Calculations on monoclinic Cs$_3$Zn$_4$Sb$_5$O$_{18}$ (space group C2, no. 5) with r²SCAN+rVV10 yield a V/N of 17.4 Å^3/atom.
With r2SCAN meta-GGA, we obtain for rhombohedral Ga$_2$(BO$_3$)F$_3$ (space group R32, no. 155) a V/N of 9.5 Å^3/atom.
Calculations on trigonal Eu$_2$PI$_2$ (space group P$\bar{3}$m1, no. 164) with DFT (PBE) yield a V/N of 37.7 Å^3/atom.
With r2SCAN meta-GGA, we obtain for cubic sodium hexafluorotantalate (space group Fm$\bar{3}$m, no. 225) a V/N of 18.2 Å^3/atom.
Calculations on NaU2O6 (space group R3) with r²SCAN+U yield a V/N of 15.6 Å^3/atom.
With DFT (PBE), we obtain for VOBr (space group R-3) a V/N of 19.8 Å^3/atom. As measured, VOBr (Pmmn) has a volume of 17.92 Å³/atom (diffraction).
Calculations on tetragonal Co$_2$Pd$_2$Be (space group I4/mmm, no. 139) with r2SCAN meta-GGA yield a V/N of 11.8 Å^3/atom.
Calculations on NaYbSi2O6 (space group C2/c) with r2SCAN meta-GGA yield a V/N of 12.3 Å^3/atom.
With r2SCAN meta-GGA, we obtain for Ta3Fe2SiC3 (space group P4/mmm) a V/N of 11.4 Å^3/atom.
Calculations on orthorhombic Li$_4$GeO$_3$(O$_2$) (space group Pmn2$_1$, no. 31) with r2SCAN meta-GGA yield a V/N of 8.4 Å^3/atom.
Calculations on monoclinic BiSbBr$_2$ (space group C2/m, no. 12) with HSEsol yield a V/N of 33.9 Å^3/atom.
With r²SCAN+rVV10, we obtain for monoclinic TlAuI$_3$ (space group P2$_1$/c, no. 14) a V/N of 36.7 Å^3/atom.
With HSEsol, we obtain for orthorhombic KCdP (space group Pnma, no. 62) a V/N of 23.1 Å^3/atom.
Calculations on tetragonal BaAu$_2$O$_4$ (space group I4$_1$/a, no. 88) with r2SCAN meta-GGA yield a V/N of 15.4 Å^3/atom. When BaAu2O4 (I41/a) is measured, the volume is 15.14 Å³/atom (diffraction).
With r2SCAN meta-GGA, we obtain for rhombohedral Li$_4$BaAs$_2$ (space group R$\bar{3}$m, no. 166) a V/N of 20.7 Å^3/atom.
With r2SCAN meta-GGA, we obtain for tetragonal SrOs$_2$As$_2$ (space group I4/mmm, no. 139) (spin-paired calculation) a V/N of 20.2 Å^3/atom.